Computed values

HSEsol predicts that LiCdInSe₃ [Cm] (biaxially strained by +3% in the (010) plane) has a calculated smallest direct gap of 1.733 eV and a hole eff. mass (directional harmonic avg.) of 0.453 m0.

DD-r²SCANH gives Ba3ZnO4 [Amm2] a calculated smallest direct gap of 4.058 eV and a median of the optical transition energies of 10.08 eV.

r²SCAN predicts that a freestanding sheet of argentous fluoride (AgF) has a calculated smallest direct gap of 1.704 eV.

HSE predicts that KInSe₂ [I-42d] has a calculated smallest direct gap of 2.367 eV. Experiment gives KInSe2 (C2/c) an optical gap of 2.71 eV (at an unstated temperature, from a Tauc plot of absorption, on a film).

GGA-PBEsol predicts that Ca₆SSe₃Te₂ [C2/m] has a calculated smallest direct gap of 1.653 eV.

HSE06+D3 gives elemental nitrogen (N) [P2₁] (at 3 gigapascals) a calculated smallest direct gap of 9.102 eV. Experimentally, N2 (Pa-3) has an optical gap of 8.5 eV (film, 6 K, VUV absorption).

HSE gives LaCdPSe [R-3m] a calculated smallest direct gap of 1.465 eV.

HSE predicts that In₆GaN₇ [R3] (uniaxially strained by -2.4% along [1-100]) has a calculated smallest direct gap of 0.684 eV.

r²SCAN gives Pb₂CdBeSe₄ [P3m1] a calculated smallest direct gap of 1.231 eV.

r²SCAN0 gives C₁₂H₄Br₄O₂ [P2₁/c] (at 6 gigapascals) a calculated smallest direct gap of 2.133 eV.

PBE0 gives potassium tetrachloroplumbate(II) (K₂PbCl₄) [C2/m] (using the Rb₂PbCl₄ cell parameters) a calculated smallest direct gap of 5.050 eV.

B1WC gives In₃Ga₂PAs₄ [Cm] a calculated smallest direct gap of 0.725 eV.

M06-SX predicts that MgZn₃SSe₃ [P3m1] has a calculated smallest direct gap of 2.906 eV.

GGA-PBEsol gives Zr₂N₂O [C2/m] (biaxially strained by +3% in the (100) plane) a calculated smallest direct gap of 1.776 eV.

rev-vdW-DF2 predicts that mercury(I) azide (HgN₃) [P2₁/c] (at 2 gigapascals) has a calculated smallest direct gap of 2.198 eV.

HSE predicts that hafnium(IV) oxide (HfO₂) [P4₂/nmc] (uniaxially strained by +0.8% along [110]) has a calculated smallest direct gap of 6.401 eV, a ΔE vs. the undeformed cell of 0.966 meV atom⁻¹ and a stress along the uniaxial loading direction (positive for tension) of 3.889 GPa. When unstrained HfO2 (monoclinic, P21/c) is measured, the smallest direct gap is 5.61 eV (powder, 300 K, diffuse reflectance).